Computed values

B2 iron rhodium (Pm-3m) by DFT (PBEsol) => N(E) within ~0.2 eV of EF 1.010 states/eV per atom, avg. Fermi velocity vF 3.034 10⁵ m/s, spin polarization near EF -75.41 %, G_VRH 85.83 GPa, VRH-averaged elastic modulus E 228.4 GPa, c11 289.8 GPa; vs experiment: Young's modulus 170 GPa (measured Young's modulus)
platinum monobismuthide (Pm-3m) by DFT-LDA => N(E) within ~0.2 eV of EF 0.424 states/eV per atom
Ba2NbSnO6 (P4/mmm), ε_biax = +1.6% in the (110) plane by DFT (PBEsol) (remark: doubtful) => N(E) within ~0.2 eV of EF 0.112 states/eV per atom
ZrWC2 (Pmm2), -1% uniaxial strain along [001] by SCAN => N(E) within ~0.2 eV of EF 0.683 states/eV per atom, avg. Fermi velocity vF 3.100 10⁵ m/s
ordered CdSe0.2Te0.8 (I4/mmm), at a pressure of 3 GPa by revTPSS => N(E) within ~0.2 eV of EF 0.382 states/eV per atom
Hf3Pt (P63/mmc), at 2.5 GPa by DFT (PBE) => N(E) within ~0.2 eV of EF 0.991 states/eV per atom
indium antimonide (Fm-3m), constrained to the InAs lattice by r2SCAN meta-GGA => N(E) within ~0.2 eV of EF 0.471 states/eV per atom, avg. Fermi velocity vF 11.11 10⁵ m/s
Nb3Mo3NiAl (Pmm2) by DFT-LDA => N(E) within ~0.2 eV of EF 1.185 states/eV per atom